DFT results

PtGaSi(1 0 1) surface (P4/nmm), 10.1 Å thick layer
functional: r2SCAN+rVV10
remark: doubtful
mean density of states in a window of roughly ±0.2 eV centred on EF: 0.451 states/eV per atom

LaCoPO (P4/nmm)
functional: r2SCAN
mean density of states in a window of roughly ±0.2 eV centred on EF: 0.238 states/eV per atom
spin polarization near the Fermi level: 32.26 %
largest atomic spin magnetic moment: 0.618 μB
expt.: ordered moment = 0.295 μB (powder, for Co, dc magnetisation in the ferromagnetic phase)

V2RhPt3 (Pmm2)
functional: HSE06
mean density of states in a window of roughly ±0.2 eV centred on EF: 0.555 states/eV per atom

TiNi3Al4(1 0 0) surface (I4/mmm), 9.7 Å thick layer
functional: r2SCAN
mean density of states in a window of roughly ±0.2 eV centred on EF: 0.580 states/eV per atom
spin polarization near the Fermi level: 5.60 %
largest atomic spin magnetic moment: 1.265 μB

CuPd6AuSn4(10-10) surface (P-3m1), 7.8 Å thick layer
functional: rev-vdW-DF2
remark: doubtful
mean density of states in a window of roughly ±0.2 eV centred on EF: 0.489 states/eV per atom

ordered Sr0.375Ca0.625(11-20) surface (R-3m), 6.0 Å thick layer
functional: optB88-vdW
remark: doubtful
mean density of states in a window of roughly ±0.2 eV centred on EF: 1.659 states/eV per atom

SrAg2In5, (010) thin film, around 12 Å in thickness, indices relative to the ordered structure's axes, outermost In exchanged for Pb
functional: N12
mean density of states in a window of roughly ±0.2 eV centred on EF: 0.447 states/eV per atom

Y2SnC (P63/mmc)
functional: PBEsol
mean density of states in a window of roughly ±0.2 eV centred on EF: 0.399 states/eV per atom

Sc3MnNi2(1 1 0) surface (P4/mmm), 6.6 Å thick layer
functional: PBEsol
mean density of states in a window of roughly ±0.2 eV centred on EF: 0.983 states/eV per atom
spin polarization near the Fermi level: -24.11 %
largest atomic spin magnetic moment: 2.959 μB

LiTl (Pm-3m)
functional: mBEEF
mean density of states in a window of roughly ±0.2 eV centred on EF: 0.327 states/eV per atom
mean Fermi speed: 13.66 10⁵ m/s

CaCo2SiP(1 0 0) surface (I4mm), 3.8 Å thick layer
functional: r2SCAN+rVV10
mean density of states in a window of roughly ±0.2 eV centred on EF: 0.684 states/eV per atom

SrMg4Ag2 (P42/mnm), (001) surface, 4.6 Å film
functional: SCAN+rVV10
remark: doubtful
mean density of states in a window of roughly ±0.2 eV centred on EF: 0.516 states/eV per atom